DFT results

crystal; symmetry; case; theory; remark; result; expt.
InAl₄As₅; No. 4; -; the study of doping limits (r²SCAN, against HSE06's band edges); -; "VBM-referenced Fermi energy at the hole-doping limit -0.55 eV; depth of the n-type pinning level below the bottom of the conduction band -0.02 eV; larger of the n-type and p-type doping limits -0.02 eV"; -
La2Gd4O9; C2/m; -; HSE06; -; calculated direct band gap 4.96 eV; -
Ni3IrAs4S4; P1; (010) surface, no spin; r²SCAN; -; specific surface energy 0.6 J m⁻²; -
LaNbO₄; No. 15; -; r²SCAN+rVV10; -; "volumetric mass density 5.97 g cm⁻³; formation energy with respect to competing phases -80 meV atom⁻¹; E_coh 7.20 eV atom⁻¹"; LaNbO4 (monoclinic, C2/c): density 5.906 g/cm³ (powder, X-ray density, XRD unit cell)
Ni₉Pt; No. 129; -; r²SCAN; the magnetic order is undecided; magnetic moment 0.7 μB/atom; -
TiW₈Si; No. 65; -; r²SCAN; -; magnetic moment 0.0 μB/atom; -
RaCu2Te2; Pnma; -; r²SCAN+rVV10; -; ΔH_f -0.8 eV atom⁻¹; -
La₄Ti₃O₁₂; No. 148; -; HSE06; -; calculated E_gap 4.7 eV; band gap 3.95 eV (powder, diffuse reflectance onset)
Rb₂O₂; No. 71; -; r²SCAN; -; ΔH_f -1.1 eV atom⁻¹; formation enthalpy -472 kJ/mol (298 K)
MgBe₂F₆; No. 5; -; HSEsol; -; "calculated direct band gap 9.75 eV; volumetric mass density 2.16 g cm⁻³; formation energy with respect to competing phases 53 meV atom⁻¹"; -
Tl₃AsSe₃; No. 160; -; r²SCAN+rVV10; -; "hydrogenic donor ionization energy E_D 11.4 meV; orbit radius of a donor electron in the hydrogenic model 21.3 Å; total (electronic + ionic) dielectric constant ε_0 for screening of a point charge 29.5"; -
(100)-oriented MgZn₃Se₄ surface; No. 215; -; r²SCAN; -; specific surface energy 0.6 J m⁻²; -
HgPdO₂; No. 12; -; r²SCAN+rVV10; -; "volumetric mass density 9.92 g cm⁻³; formation energy with respect to competing phases 50 meV atom⁻¹; E_coh 3.20 eV atom⁻¹"; -
LaBiO₄; No. 13; -; HSE06; -; calculated E_gap 2.3 eV; -
MgZnGa₂Al₂Te₂Se₆; No. 5; -; HSE06; -; calculated E_gap 2.7 eV; -
Mo₂SiS₆; No. 39; -; r²SCAN+rVV10; -; ΔH_f -0.9 eV atom⁻¹; -